Simulation summary

EAM (force field) predicts that hcp Fe has a volume of 11.7 Å3/atom. In experiments on Fe (Im-3m), the volume is 11.70 Å³/atom (8 K, diffraction).

PET-OMat-S (machine-learned potential) predicts that SiSn [I-4m2] (at 6 GPa) has a volume of 20.3 Å3/atom.

DFT-PBE gives NiCo3Si8 [No. 139] ((001) plane strained biaxially by +2%) a volume of 13.2 Å3/atom.

DFT-PBE gives Co3MoGeSi3 [No. 146] (external pressure of 6 GPa) a volume of 12.1 Å3/atom.

DFT-r2SCAN predicts that Au2Ti [No. 139] ((001) plane strained biaxially by -0.8%) has a volume of 16.8 Å3/atom. Experimentally, unstrained Au2Ti (I4/mmm) has a volume of 16.74 Å³/atom (diffraction).

DFT-PBE gives NbTa5N6 [No. 174] a volume of 11.5 Å3/atom.

MACE-MPA-0 (machine-learned potential) predicts that NiRuSi2 [No. 4] (+2% [010] uniaxial strain) has a volume of 12.2 Å3/atom.

EAM (force field) gives AuPt [No. 123] (remark: doubtful: it relaxed to a cell whose proportions differ from the given one's by over 8%) a volume of 16.0 Å3/atom.

DFT-PBEsol gives TlBiCl4 [Cmmm] a volume of 34.4 Å3/atom.

DFT-PBE predicts that Sr2NiTeO6 [I4/m] (-0.5% uniaxial strain along [001]) (remark: not the ground state) has a volume of 12.8 Å3/atom. As measured, unstrained Sr2NiTeO6 (C2/m) has a volume of 12.34 Å³/atom (diffraction).

PBE+D3(BJ) predicts that CuSe [P4/nmm] (+2.4% biaxial strain in the (001) plane) has a volume of 18.5 Å3/atom. Experimentally, unstrained CuSe (P63/mmc) has a volume of 19.31 Å³/atom (diffraction).

Stillinger-Weber (force field) gives CdHg4S5 [I-4m2] a volume of 25.1 Å3/atom.

SevenNet-l3i5+D3(BJ) (machine-learned potential) gives Cs2Sn2Br3I3 [Cmmm] (-0.5% uniaxial strain along [100]) a volume of 42.5 Å3/atom.

PET-OMAD-S (machine-learned potential) gives In7Cu2Ag2Au [No. 3] a volume of 20.0 Å3/atom.

DFT-PBEsol predicts that CuAuLi4Sb2 [No. 160] ((0001) plane strained biaxially by +2%) has a volume of 16.8 Å3/atom.

DFT-PBEsol gives ZnCdSSe [No. 156] (external pressure of 2 GPa) a volume of 22.7 Å3/atom.

DFT-PBEsol predicts that AlInSc2N4 [No. 119] ((100) plane strained biaxially by +0.8%) has a volume of 11.1 Å3/atom.

EAM (force field) predicts that Cu2Pt [No. 164] has a volume of 12.4 Å3/atom.

PET-OMAD-S+D3(BJ) (machine-learned potential) predicts that Mg2SnSiN4 [I-4] (-0.8% uniaxial strain along [001]) has a volume of 12.0 Å3/atom.

PET-OMat-S (machine-learned potential) predicts that FeMoB8 [No. 12] has a volume of 7.9 Å3/atom.

DFT-r2SCAN gives InAuO2 [No. 166] a volume of 14.8 Å3/atom.

PBE+D3(BJ) gives beta-NaS (+1% [0001] uniaxial strain) a volume of 21.4 Å3/atom. Experiment gives unstrained NaS (R-3m) a volume of 26.23 Å³/atom (diffraction).

DFT-PBEsol predicts that K2S3 [Cmc21] has a volume of 25.9 Å3/atom. Measurements on it find a volume of 27.08 Å³/atom (diffraction).

PET-OMat-S (machine-learned potential) gives FeSi-type RuSi [No. 198] a volume of 13.3 Å3/atom.